First-principles data

| formula | space group | case | experiment | functional | remark | result |
|---|---|---|---|---|---|---|
| cubic perovskite CaSnO3 | Pm-3m | - | - | GW (G0W0 from PBE) | - | calculated minimum direct energy gap 4.560 eV |
| PbH4 | Cmcm, No. 63 | - | - | TPSS | doubtful: it includes the strain energy of another functional's geometry | formation energy per atom 0.20 eV/atom |
| alpha-BeBr2 | - | - | - | PBE+D3 | - | directionally averaged hole effective mass (harmonic mean) 2.546 m_0 |
| HfSi4C5 | I-4m2 | - | - | GGA-PBEsol | doubtful | cell length c 22.68 angstrom |
| ScAlBN3 | P-3m1, No. 164 | - | - | GGA-PBEsol | - | calculated Eg 1.02 eV |
| ordered Sn0.5Ge0.5 | P-6m2, No. 187 | +3% (11-20) biaxial strain, out-of-plane dimension fixed | - | PET-OMat-S (machine-learned potential) | - | strain-induced change in total energy 16.82 meV/atom; mean biaxial stress (tension positive) 2.837 GPa |
| ordered Na0.5Li0.5TaO3 | R3, No. 146 | +1.5% strain applied along the [1-100] axis | - | MACE-MPA-0 (machine-learned potential) | - | volume 11.8 Å3/atom |
| MoSTe | Cm, No. 8 | - | - | PBE+D3(BJ) | - | unit-cell parameter a 13.57 angstrom; unit cell dimension b 3.325 angstrom; cell length c 5.725 angstrom; calculated density 6.709 g/cm³; mean nearest-neighbour (NN) spacing 2.500 angstrom; conventional unit-cell parameter β 101.5 degrees |
| HfZrO3Se | Pmm2, No. 25 | - | - | GGA-PBEsol | - | lowest q = 0 optical phonon frequency ν_opt (minus sign if imaginary) 53.16 cm-1 |
| PbLa2TiO6 | R-3, No. 148 | - | - | GGA-PBEsol | - | volume 14.7 Å3/atom |
| Sc3PbC | Pm-3m | -1.5% biaxial strain in the (001) plane | - | GGA-PBE | - | volume 18.5 Å3/atom |
| B2 MgLa | - | -3% (001) biaxial strain, out-of-plane dimension fixed | - | PBE+D3(BJ) | doubtful | strain-induced change in total energy 14.05 meV/atom |
| MnZnGeO4 | Pnma | - | - | PBE+U | - | volume 12.2 Å3/atom |
| NiFe | C2/m, No. 12 | +1.6% strain applied along the [001] axis | unstrained NiFe (P4/mmm): volume = 11.49 Å³/atom (diffraction) | PET-OMat-S (machine-learned potential) | - | volume 11.3 Å3/atom |
| Ga6As3PSb2 | P1, No. 1 | +3% (001) biaxial strain, out-of-plane dimension fixed | - | GGA-PBEsol | - | mean nearest-neighbour (NN) spacing 2.491 angstrom; minimum distance from As to its nearest neighbors 2.492 angstrom; distance from arsenic to the furthest atom in its first coordination sphere 2.547 angstrom |
| InGaAlAs3 | Fdd2, No. 43 | - | - | GFN1-xTB (tight binding) | - | Voigt–Reuss–Hill shear modulus 20.58 GPa; polycrystalline Young's modulus (Hill) 55.12 GPa; frequency of the highest optical mode at Γ in the computed cell 370.5 cm-1; energy per atom referenced to the Cm atomic arrangement 5.569 meV/atom |
| theta-Al2O3 | - | [010]–[100] shear strain: +3% | - | GGA-PBEsol | - | directionally averaged hole effective mass (harmonic mean) 3.972 m_0 |
| WTe2 | Pa-3, No. 205 | - | - | r²SCAN+rVV10+SOC | - | bulk modulus B0 109 GPa |
| HfPtS4 | P2/m, No. 10 | +1.2% isotropic strain within the (100) plane | - | rev-vdW-DF2 | - | volume 20.6 Å3/atom |
| LaTl3 | Pm-3m | on the lattice of LaIn3 | - | PET-OMat-S (machine-learned potential) | - | Voigt–Reuss–Hill shear modulus 23.65 GPa; polycrystalline Young's modulus (Hill) 62.53 GPa; second-order elastic constant C11 79.19 GPa; second-order elastic constant C12 48.21 GPa; second-order elastic constant C44 31.40 GPa |
| ZrV2N3 | I4/mmm, No. 139 | - | - | AM05 | - | D(E) averaged from about 0.2 eV below to about 0.2 eV above EF 0.656 states/eV per atom |
| CdZn3Se2Te2 | Pm | - | - | GGA-PBEsol | - | directionally averaged hole effective mass (harmonic mean) 0.168 m_0 |
| InCu7O4 | C2/m, No. 12 | - | - | PBE0 | - | calculated Eg 1.86 eV |
| MgZnAl4S8 | F-43m | on the lattice of MgZnAl4Se8 | - | GGA-PBEsol | - | calculated Eg 1.83 eV |
| HfN | P63/mmc, No. 194 | - | - | PET-OMAD-S (machine-learned potential) | without LO-TO splitting | top zone-centre optical mode 634 cm-1 |
| TaWTe4 | - | sheet, +1.5% biaxial strain in its plane | - | PET-OMat-S (machine-learned potential) | - | strain-induced change in total energy 3.792 meV/atom; mean normal membrane stress (tension positive) 1.041 N/m |
| ordered GaTe0.5Se0.5 | - | ultrathin sheet | - | DFT-LDA | doubtful | electron affinity χ 4.28 eV |
| ordered Ta0.5Nb0.5C | Pmma, No. 51 | - | - | GGA-PBEsol | - | lowest q = 0 optical phonon frequency ν_opt (minus sign if imaginary) 117.5 cm-1 |
| ZrCrN2 | P4/mmm, No. 123 | +2.25% isotropic strain within the (001) plane | - | GGA-PBEsol | - | magnetic moment 0.73 μB/atom |
| AgSn3 | Pm-3m, No. 221 | [001]–[110] shear strain: +4.5% | - | GGA-PBEsol | - | calculated Eg 0.00 eV |
| ordered Hf0.75Ti0.25N | P21/m, No. 11 | +2.4% isotropic strain within the (100) plane | - | PET-OMat-S (machine-learned potential) | - | strain-induced change in total energy 18.59 meV/atom; mean biaxial stress (tension positive) 10.71 GPa |
| Nb4AlTe8 | F-43m | -3% biaxial strain in the (111) plane | - | GGA-PBEsol | - | D(E) averaged from about 0.4 eV below to about 0.4 eV above EF 0.477 states/eV per atom; strain-induced change in total energy 12.95 meV/atom; mean biaxial stress (tension positive) -3.368 GPa |